Calculated properties

Q: What does r2SCAN give for orthorhombic CuZr₂B₂ in Cmmm, #65?
A: The dimensionless electron–phonon coupling λel-ph is 0.457 and the electronic MFP λe (T = 300 K) is 5.671 nm.

Q: What does PBEsol give for orthorhombic CrTi₂ in Cmcm, #63 (-1.5% biaxial strain in the (001) plane)?
A: The lowest optical phonon frequency at Γ (imaginary shown as negative) is 114.9 cm⁻¹.

Task: estimate the rMS-RPBEl result for cubic Ag₃Cu in Pm3̄m, #221 (remark: doubtful).
Answer: average Fermi velocity 9.892 10⁵ m/s

Q: What does PBEsol give for anatase (TiO₂) (remark: doubtful)?
A: The phonon thermal conductivity along the c-axis at 300 K is 6.067 W m-1 K-1.
Experimentally, TiO2 (I41/amd) has a thermal conductivity of 4.3 W/(m K) (film, 345 nm, along c, 295 K, time-domain thermoreflectance).

Task: estimate the r2SCAN result for tetragonal CuIr₂Ta in I4/mmm, #139.
Answer: ab-plane ρ × λ 13.74 10⁻¹⁶ Ω m² and (ρλ)_c 6.277 10⁻¹⁶ Ω m²

Task: estimate the r2SCAN+D3(BJ) result for Rb2TiF4Cl2 in C2/m.
Answer: mean electronic dielectric constant ε∞ 2.488 and isotropically averaged refractive index n(λ → ∞) 1.577

Task: estimate the SevenNet-0 (machine-learned potential) result for tetragonal NiPrSi in P4/nmm, #129.
Answer: stiffness matrix element C44 4.26 GPa and Poisson's ratio (Hill) 0.393

Q: What does PBEsol give for Cu5Ge in R32 (+2.4% biaxial strain in the (0001) plane) (remark: without LO-TO splitting)?
A: The highest phonon wavenumber at q = 0 (without LO–TO splitting) is 249 cm⁻¹.